Computed values

Formula & Space group & measured & Functional & Remark & Result \\
\hline
NiRe$_2$O$_8$ & C2/m, No. 12 & - & r2SCAN+U+rVV10 & - & volume 14.2 Å³/atom \\
Ni$_3$Al$_3$Si$_4$ & Im$\bar{3}$m, No. 229 & - & DFT-r2SCAN & - & magnetic moment 0.00 μB/atom \\
AlWO$_4$ & C2/m, No. 12 & density = 7.69 g/cm³ (single crystal) & DFT-r2SCAN & - & density 7.69 g/cm³; energy above competing phases -16 meV/atom; cohesive energy 6.53 eV/atom \\
LaCuSeS & P2$_1$/c, No. 14 & - & DFT-HSE06 & - & calculated band gap 1.64 eV \\
LiTi2O4 & C2/m & LiTi2O4 (Fd-3m): volume = 10.55 Å³/atom (diffraction) & r2SCAN+U & - & volume 10.8 Å³/atom \\
Lu$_2$O$_2$Se & P$\bar{3}$m1, No. 164 & - & r2SCAN+rVV10 & - & density 9.46 g/cm³; energy above competing phases -83 meV/atom; cohesive energy 6.88 eV/atom \\
Sr$_2$CoFeO$_6$ & P4/mmm, No. 123 & - & DFT-r2SCAN & - & volume 11.0 Å³/atom \\
Mn$_3$O$_2$F$_2$ & C2/m, No. 12 & - & r2SCAN+U & the magnetic order is undecided & largest atomic moment 4.18 μB; magnetisation 0.65 T; lead of parallel spins over the best other order -66.9 meV per magnetic atom \\